Q: What does DFT-r2SCAN give for marcasite-type iron diselenide?
A: The isotropic Young's modulus is 241 GPa, the isotropic Poisson's ratio is 0.179, the elastic constant C12 is 42.0 GPa, the elastic constant C13 is 81.2 GPa, the elastic constant C33 is 245 GPa and the elastic constant C44 is 79.1 GPa.

As measured, Cs2AgBiCl6 (Fm-3m) has a C11 of 42.8 GPa (single crystal, 293 K, Brillouin light scattering), a C12 of 21.2 GPa (single crystal, 293 K, Brillouin light scattering) and a C44 of 8.55 GPa (single crystal, 293 K, Brillouin light scattering).
Q: What does DFT-r2SCAN give for cesium silver bismuth chloride double perovskite?
A: The isotropic Young's modulus is 27.6 GPa, the elastic constant C11 is 45.8 GPa, the elastic constant C12 is 19.0 GPa, the elastic constant C13 is 19.0 GPa, the elastic constant C33 is 45.8 GPa and the elastic constant C44 is 8.7 GPa.